Simulation summary

Measurements on YS (Fm-3m) find a volume of 20.65 Å³/atom (diffraction). With MS2, we obtain for B1 YS a V/N of 20.9 Å³ per atom. With GGA-PBEsol, we obtain for rhombohedral ordered Ga0.5Al0.5N (space group R3m, no. 160) (-0.8% biaxial strain in the (0001) plane) a V/N of 10.8 Å³ per atom. In experiments on unstrained CoSi2 (Fm-3m), the volume is 12.87 Å³/atom (diffraction). With PET-OMat-S (machine-learned potential), we obtain for fluorite-type CoSi2 (-2% uniaxial strain along [001]) a V/N of 12.7 Å³ per atom. Calculations on hexagonal LiYGe (space group P63mc, no. 186) with r²SCAN yield a V/N of 20.0 Å³ per atom. When ZnF2 (P42/mnm) is measured, the volume is 11.56 Å³/atom (diffraction). With GGA-PBE, we obtain for rutile ZnF2 (space group P42/mnm) a V/N of 12.2 Å³ per atom. With PET-OMat-S (machine-learned potential), we obtain for tetragonal ordered Hf0.5Ti0.5O2 (space group I41/amd, no. 141) a V/N of 12.3 Å³ per atom. As measured, K2SiF6 (Fm-3m) at ambient pressure has a volume of 14.99 Å³/atom (diffraction). With LDA, we obtain for cubic K2SiF6 (space group Fm-3m) (at 12 GPa) a V/N of 10.5 Å³ per atom. With SevenNet-l3i5 (machine-learned potential), we obtain for Hf2TaC2N (space group P-3m1) a V/N of 11.8 Å³ per atom. Calculations on hexagonal Co6TaTi (space group P-6m2, no. 187) with r²SCAN yield a V/N of 11.4 Å³ per atom. Experimentally, LuCuS2 (Pnma) has a volume of 20.06 Å³/atom (diffraction). With revPBE, we obtain for LuCuS2 (space group P3m1) a V/N of 20.4 Å³ per atom. Experimentally, NaCl (Fm-3m) has a volume of 21.99 Å³/atom (293 K, diffraction). Calculations on rocksalt NaCl with PET-MAD-S 1.6 (machine-learned potential) yield a V/N of 22.0 Å³ per atom. Calculations on cubic Ag3TlMg4 (space group Im-3m, no. 229) with GGA-PBEsol yield a V/N of 18.9 Å³ per atom.